PBE+U predicts that BaSrCo$_{2}$F$_{8}$ (P2$_{1}$/m) has an enthalpy of formation of -3.27 eV per atom.

WC gives HfC (P63mc) (-1.5% biaxial strain in the (0001) plane) a calculated lowest direct band-gap energy E$_{dir}$ of 0.801 eV.

In experiments on AlN (P63mc), the formation enthalpy is -318 kJ/mol (298 K, Kubaschewski thermochemical tables). PBE gives rocksalt AlN an enthalpy of formation of -1.21 eV per atom.

LDA gives rocksalt SnSb (Fm$\bar{3}$m) an incompressibility of 63 GPa.

PBE gives BaSrHfTiO$_{6}$ (Pmmm) (+1% (001) biaxial strain, out-of-plane dimension fixed) an average nearest-neighbor distance ⟨d$_{NN}$⟩ of 2.195 angstrom, a minimum distance from Hf to its nearest neighbors of 2.075 angstrom and a distance from Hf to its farthest first-shell neighbor of 2.105 angstrom.

PBE+D3(BJ) gives Al$_{3}$PAs$_{2}$ (P3m1) a frequency of the lowest Γ-point optical mode (negative values denote imaginary frequencies) of 65.49 cm^-1.

r2SCAN predicts that Hf2Zr3TaN6 (P3m1) (-3% biaxial strain in the (0001) plane) has a cell volume per atom of 11.1 A^3/atom.

MACE-MPA-0 (machine-learned potential) gives CdZn3O4 (P3m1) (-1.5% biaxial strain in the (0001) plane) a cell volume per atom of 13.2 A^3/atom.

PBE+D4 gives RbLi₂Sb (rubidium lithium antimonide) (Fm3̄m) a single-crystal elastic constant C44 of 0.47 GPa and a Voigt-Reuss-Hill Poisson ratio ν$_{VRH}$ of 0.390.

PBE predicts that NbHf$_{3}$O$_{8}$ (P2/m) (remark: doubtful) has a density of states within about 0.4 eV of the Fermi energy of 0.266 states/eV per atom.

LDA predicts that CoNi$_{2}$Si$_{6}$ (Immm) has a density of states within about 0.2 eV of the Fermi energy of 0.141 states/eV per atom.

r2SCAN+D4 gives LiCu$_{3}$O$_{2}$ (R$\bar{3}$m) a reciprocal of the direction-averaged inverse hole effective mass of 0.553 m_e.